According to HSE06, Ge1 O8 Sc4 in C2/m has a lattice constant a of 12.16 Å, a lattice constant b of 3.090 Å, a lattice constant c of 9.903 Å, a density of 4.076 g/cm³, a mean distance to the nearest neighbour of 1.965 Å and a β of the conventional cell of 123.6 °.
At the r2SCAN+D3(BJ)-ATM+SOC level, C2 Nb2 V1 (0 0 1) in C2/m (5.5 Å thick) shows a surface energy of 2.9 J/m².
At the HSE06 level, N3 Sc2 Y1 (1 0 0) in Cmcm (17.1 Å thick) shows an electron affinity of 2.1 eV.
According to HSE06, Gd1 Ni1 Sb1 in F-43m has a largest spin moment on one atom of 6.917 μB.
At the r2SCAN level, a Pb_In center (site 2 of 4) in Ga3 In4 P3 Sb4 in P1 (substituted fraction x = 1/8) shows a lattice constant a of 4.328 Å, a lattice constant b of 9.661 Å, a lattice constant c of 10.63 Å, a mean distance from the doped site to its 4 nearest neighbours of 2.903 Å and a change in volume per atom of 1.516 %.
According to AM05, a V_Ba⁰ center (9-fold site) in Al1 Ba2 Te4 in P2_1/m (28-atom cell, μi = μi(pure element)) (remark: doubtful: it includes the strain energy of another functional's geometry) has a defect formation energy of 5.5 eV.
At the PBEsol level, Co2 Mn5 in C2/c shows an elastic Debye temperature of 657.5 K.
According to HSE06+D3(BJ), Fe3GeTe2 in P63/mmc has a largest spin moment on one atom of 3.139 μB. As measured, Fe3GeTe2 (P63/mmc) has an ordered moment of 1.625 μB (for Fe, saturation moment per Fe at 0 K).